First-principles data

Na₃KRb₂F₆ (C2) by HSE06 => average volume per atom 18 Å³/atom
WZ InAs, ε_biax = -3% in the (0001) plane by r2SCAN (remark: without LO-TO splitting) => top zone-centre optical mode 225 1/cm; vs lab value: InAs (P63mc): highest zone-centre phonon = 217.2 cm⁻¹ (nanostructure, 78 K, Raman scattering)
B₅N₂As₃ (Imm2) by HSE06 (remark: doubtful) => hole effective mass mh* harmonically averaged over directions 0.263 m₀
PtIrGe₄ (P4/mmm) by BLYP (remark: doubtful: it includes the strain energy of another functional's geometry) => enthalpy of formation -0.1 eV per atom
Rb₂SeI₄ (I4/mmm), same cell size and shape as K₂SeI₄ by optB88-vdW => softest optical mode frequency at q = 0 (negative if unstable) 18.98 1/cm
Be2Ge2PAs3 (C2) by PBEsol => enthalpy of formation -0.2 eV per atom
SrBiBS4 (C2/m), +2.4% biaxial strain in the (100) plane by r2SCAN => average volume per atom 25 Å³/atom
Bi₃Cs₃Te₂SSe₃ (Cm) by DD-RSH-CAM => calculated electronic band gap 1.7 eV